According to DFT (PBEsol), Eu2AgCuP2 [P-6m2] has an E_f of -0.88 eV atom⁻¹.

According to DFT (PBE), WGe2 [I4/mmm, #139] (under an applied pressure of 4.5 GPa) has an average DOS within approximately ±0.2 eV of the Fermi level of 0.297 states/eV per atom and a ⟨v_F⟩ of 4.700 10⁵ m/s.

At the DFT (PBE) level, ZrW3Si8 [Cm, #8] shows an average DOS within approximately ±0.4 eV of the Fermi level of 0.408 states/eV per atom.

At the PET-OMat-S (machine-learned potential) level, In3ScAl2N6 [P31m, #157] shows a shear modulus (VRH average) of 69.15 GPa, a VRH-averaged elastic modulus E of 178.6 GPa, an elastic tensor component C11 of 237.2 GPa, an elastic tensor component C12 of 104.5 GPa, an elastic tensor component C13 of 85.60 GPa and an elastic tensor component C33 of 256.3 GPa.

According to DFT (PBEsol), Pb3SnTi2O9 [P4/mmm, #123] has a lowest q = 0 optical phonon frequency ν_opt (minus sign if imaginary) of -172.6 cm^-1.

At the DFT (PBEsol) level, Cd4SSeTe2 [Pm, #6] (biaxially strained by +1.5% in the (001) plane) shows a volume per atom of 30.5 A^3/atom.

At the DFT (PBEsol) level, Ca2HfZrO6 [P4/mmm, #123] shows an E_f of -3.22 eV atom⁻¹.

According to DFT (PBE), RuIrCuAl [P4mm] has a volume per atom of 13.4 A^3/atom.

According to MS2, LaYTaNbO8 [P2, #3] has a harmonic mean of the directional hole effective masses of 1.893 m_0.

At the r2SCAN meta-GGA level, Li2NbBiO6 [R3, #146] (biaxially strained by -1.5% in the (0001) plane) (remark: doubtful) shows a harmonic mean of the directional hole effective masses of 1.810 m_0.

According to SevenNet-0 (machine-learned potential), RuAl2 [P-3m1, #164] (in the CoAl2 lattice) (remark: without LO-TO splitting) has a highest Γ-point phonon frequency of 488 cm^-1.

According to DFT (PBEsol), δ-WN [P-6m2, #187] (remark: without LO-TO splitting) has a highest Γ-point phonon frequency of 486 cm^-1.

According to DFT (PBE), Mg3Cd5Te8 [Amm2, #38] (Amm2 configuration, 38% heteroatomic pairs) has a calculated E_g^dir of 1.136 eV.

At the optB86b-vdW level, FeNiSi4 [R-3m, #166] (remark: doubtful: it includes the strain energy of another functional's geometry) shows an E_f of -0.36 eV atom⁻¹.

At the DFT (PBE) level, MoNbTi2O8 [C2/m, #12] (biaxially strained by -3% in the (010) plane) shows a net spin moment of 0.20 μB per atom.

As measured, unstrained HgTe (F-43m) has a band gap of 0 eV (a semimetal, at an unstated temperature). According to GW (G0W0 from PBE), HgTe [P3221, #154] (+2.25% (0001) biaxial strain, out-of-plane dimension fixed) has a calculated VBM–CBM gap of 0.73 eV.

According to DFT (PBE), double perovskite Ba2NiWO6 has an E_f of -2.32 eV atom⁻¹.

According to DFT (PBE), Ba3Ti2SnO9 [Cmmm, #65] (biaxially strained by -2% in the (001) plane) has a unit-cell edge length a of 5.645 angstrom, a length of lattice vector b of 16.94 angstrom, a lattice constant c of 4.150 angstrom, a density of 6.449 g/cm³, an average distance from each atom to its closest neighbor of 2.150 angstrom and a minimum first-shell distance around Ti of 1.949 angstrom.

At the optB88-vdW level, Sn2ZrSe3Te3 [P3m1, #156] shows an E_f of -0.50 eV atom⁻¹.

At the GFN1-xTB (tight binding) level, Ga2AlP2As [I-4m2, #119] (remark: without LO-TO splitting) shows a highest Γ-point phonon frequency of 371 cm^-1.

According to GLLB-SC, Sn2S3Se [Ima2] has an average electron effective mass of 0.39 m_0.

At the DFT (PBEsol) level, MnCo3Ni [R3m, #160] (under an applied pressure of 2 GPa) shows a net spin moment of 0.85 μB per atom.

Measurements on unstrained InSe (gamma (layered), R3m) find a highest zone-centre phonon of 227 cm⁻¹ (Raman). At the PBE+D3(BJ) level, rhombohedral InSe (biaxially strained by -0.5% in the (0001) plane) (remark: without LO-TO splitting) shows a highest Γ-point phonon frequency of 224 cm^-1.

According to DFT-LDA, InGaP2 [P3m1, #156] has an E_f of -0.27 eV atom⁻¹.

At the DFT (PBE) level, CsLaS2 [R-3m, #166] (biaxially strained by +3% in the (0001) plane) shows an energy relative to the unstrained structure of 12.88 meV per atom and an average in-plane normal stress (+ tensile, − compressive) of 2.153 GPa.

At the r2SCAN meta-GGA level, Tl2TeI6 [Fm-3m, #225] shows an E_f of -0.55 eV atom⁻¹.

At the MS2 level, Cs2Sn2Cl3Br3 [Pmm2] (+2.4% biaxial strain in the (001) plane, other dimensions held) shows a harmonic mean of the directional hole effective masses of 0.176 m_0.

According to PBE+U, RbNa3Mn2F12 [P-4m2, #115] has an E_f of -2.79 eV atom⁻¹.

At the DFT (PBEsol) level, VSi2C2Sn [P3m1, #156] shows a net spin moment of 0.24 μB per atom.

At the MACE-MPA-0 (machine-learned potential) level, RbPt2S3 [R-3m, #166] (remark: without LO-TO splitting) shows a highest Γ-point phonon frequency of 332 cm^-1.

At the MACE-MPA-0+D3(BJ) (machine-learned potential) level, GeTeO4 [Cmmm] (on the lattice of SnTeO4) shows a lowest q = 0 optical phonon frequency ν_opt (minus sign if imaginary) of -243.8 cm^-1.

At the PW91 level, LiLaAg2 [P4/mmm] shows an elastic tensor component C13 of 38.24 GPa, an elastic tensor component C33 of 49.91 GPa, an elastic tensor component C44 of 25.22 GPa, a Hill-averaged Poisson ratio of 0.326, a longitudinal wave speed c_L in a polycrystal of 3.289 km s⁻¹ and a transverse sound velocity v_t of the polycrystalline aggregate of 1.673 km s⁻¹.